{"formula": "Ag₂Ni₃", "sg": "R3̄m", "xc": "EAM (force field)", "volume [Å³/atom]": 13.8}
{"formula": "AlBi₂O₆Sc", "sg": "R3", "xc": "GGA-PBE", "volume [Å³/atom]": 12.8}
{"formula": "O₅SiW", "sg": "I4mm", "xc": "HSE06@PBE", "calculated band gap [eV]": 3.58}
{"formula": "Ge₃N₈Si₃", "sg": "P6̄", "xc": "PET-OMAD-S (machine-learned potential)", "volume [Å³/atom]": 11.4}
{"formula": "HgTe (mercuric telluride)", "sg": "P6₃mc", "xc": "PET-OMat-S+D3(BJ) (machine-learned potential)", "volume [Å³/atom]": 35.2, "expt.": "HgTe (F-43m): volume = 33.85 Å³/atom (diffraction)"}
{"formula": "CuZr₂", "sg": "C2/m", "case": "under biaxial strain of -2.4% in the (010) plane", "xc": "PET-OMAD-S (machine-learned potential)", "volume [Å³/atom]": 18.4, "expt.": "unstrained CuZr2 (I4/mmm): volume = 19.33 Å³/atom (diffraction)"}
{"formula": "AlAs₃PSb₃", "sg": "Pm", "xc": "GGA-PBEsol", "volume [Å³/atom]": 23.0}
{"formula": "rock-salt potassium chloride", "sg": "Fm3̄m", "case": "at 2 GPa", "xc": "GW (G0W0@PBE)", "calculated band gap [eV]": 8.35, "expt.": "KCl (rocksalt, Fm-3m) at ambient pressure: band gap = 8.4 eV"}
{"formula": "CN₂Nb₂V", "sg": "P3m1", "xc": "GGA-PBEsol", "density of states within about 0.2 eV of the Fermi level [states/eV per atom]": 0.485, "Drude plasma energy (mean over directions) [eV]": 3.511, "Drude plasma energy (in the basal plane) [eV]": 4.044, "Drude plasma energy (along c) [eV]": 2.066, "resistivity times mean free path, ρλ (mean over directions) [10⁻¹⁶ Ω m²]": 13.52, "resistivity times mean free path, ρλ (in the basal plane) [10⁻¹⁶ Ω m²]": 10.53}
{"formula": "O₈Si₃Sn", "sg": "Cmmm", "xc": "GLLB-SC", "hole mass (harmonic mean over directions) [m_e]": 1.613}
{"formula": "BiSbSeTe₂", "sg": "R3m", "xc": "vdW-DF-C09", "formation energy [eV/atom]": -0.26}
{"formula": "Ga₂SeTe", "sg": "P3̄m1", "case": "[11̄00] axis strained uniaxially by -0.75%", "xc": "PBE+D3(BJ)", "energy relative to the unstrained cell [meV/atom]": 0.404, "uniaxial stress, positive in tension [GPa]": -0.559}
{"formula": "Ga₂InO₆Sc", "sg": "P3m1", "xc": "GGA-PBEsol", "bulk modulus [GPa]": 179}
{"formula": "Mo₃SeTe₇W", "sg": "P3m1", "xc": "rev-vdW-DF2", "lattice constant a [Å]": 3.505, "lattice constant c [Å]": 27.89, "density [g/cm³]": 8.079, "mean distance to the nearest neighbour [Å]": 2.703, "shortest distance from W to its first shell of neighbours [Å]": 2.731, "longest distance from W to its first shell of neighbours [Å]": 2.733}
{"formula": "SiO2", "sg": "P6222", "xc": "GGA-PBEsol", "lowest optical phonon at the zone centre (negative if imaginary) [cm⁻¹]": -65.14, "mean electronic relative permittivity": 2.370, "long-wavelength refractive index (mean over directions)": 1.540, "birefringence (extraordinary less ordinary index)": 0.006, "expt.": "refractive index = 1.54 (high (β) quartz, at 589 nm, mean index, high-temperature form), size of the birefringence = 0.0076 (high quartz (α-quartz in the source's naming), high-temperature phase, stable above 575 C); SiO2 (amorphous): electronic permittivity = 2.098 (extrapolated from visible refractive index, refractive index dispersion)"}
{"formula": "GeSi", "sg": "Cm", "case": "[010] axis strained uniaxially by -1.2%", "xc": "DFT-LDA", "mean electron effective mass [m_e]": 0.25}